DFT results

Within r²SCAN-L, KHfO3 (C2/m) (remark: doubtful) is found to have a conduction-band effective mass of 2.31 m_e.
Within Stillinger-Weber (force field), Zn₅Se₃STe (Cm, no. 8) (+2% biaxial strain in the (001) plane, other dimensions held) is found to have a strain energy of 9.990 meV atom⁻¹ and a mean in-plane stress σ∥ (positive = tensile) of 3.304 GPa.
Within r2SCAN meta-GGA, CuGeBi (P3m1, no. 156) is found to have a calculated energy gap of 0.00 eV.
Measurements on KNO2 (Cm) find a volume of 18.41 Å³/atom (diffraction). Within vdW-DF3-opt2, KNO2 (Imm2) is found to have an average volume per atom of 18.0 Å3/atom.